Simulation summary

| compound | space group | system | expt. | method | remark | result |
|---|---|---|---|---|---|---|
| C₄H₉PO₄Se | Pc | - | - | r2SCAN+rVV10 | - | orientationally averaged effective hole mass (harmonic average) 1.425 m0 |
| Rh2 S6 Sr1 | P-31m | - | - | r2SCAN+SOC | - | theoretical Eg 0.0 eV |
| Sn2SeTe | - | sheet, on the lattice of Ge2SeTe | - | rev-vdW-DF2 | - | WF 3.8 eV |
| N1 Sn1 Ti2 | P6₃/mmc | - | - | SCAN | - | formation energy from the elements -1.2 eV/atom |
| Be1 Ca1 S4 Zn2 | I-42m | - | - | DFT (PBEsol) | - | atomic volume 20 Å^3/atom |
| Hg1 Mg1 Pb1 Sn1 Te4 | P2/m | - | - | DFT (PBEsol) | - | formation energy from the elements -0.3 eV/atom |
| Nb2 Pt3 | P3m1 | under 12 GPa pressure | - | DFT-LDA | - | DOS within ~0.2 eV of EF 0.843 states/eV per atom |
| MoB (molybdenum monoboride) | I4₁/amd | - | volume = 10.23 Å³/atom (diffraction) | r2SCAN+rVV10 | - | atomic volume 10 Å^3/atom |
| Al3 Cu1 Ir1 Ni1 Y3 | P-62m | - | - | HSE06 hybrid DFT | - | theoretical Eg 0.0 eV |
| Na1 Pb1 Sb1 Zn1 | F-43m | - | - | r2SCAN meta-GGA | - | atomic volume 27 Å^3/atom |
| NiCo6Ge | P-6m2 | - | - | HISS | doubtful: the run may have ended in a false, metastable or unconverged electronic or spin state | DOS within ~0.2 eV of EF 0.280 states/eV per atom; spin polarization near EF -26.21 %; largest on-site spin moment 1.950 μ_B |
| Ag7 Pd2 | I4/mmm | in the Ag₇Cu₂ lattice | - | DFT (PBEsol) | doubtful | DOS within ~0.2 eV of EF 0.318 states/eV per atom |
| C₂H₂BClF₃N | P-1 | under 1.5 GPa pressure | C2H2BClF3N (P-1) at ambient pressure: volume = 12.98 Å³/atom (173 K, diffraction) | HSE06+D3(BJ) | - | atomic volume 12 Å^3/atom |
| Co2 S1 | Cmcm | under 6 GPa pressure | - | vdW-DF | - | DOS within ~0.2 eV of EF 0.905 states/eV per atom |
| Br2 Cl4 Hf1 Tl2 | C2/m | - | - | r2SCAN meta-GGA | doubtful: two programs disagree under PBEsol | electron band mass 1.65 m0 |
| Cu2 N2 Ti1 | P-3m1 | - | - | WC | - | DOS within ~0.2 eV of EF 0.185 states/eV per atom |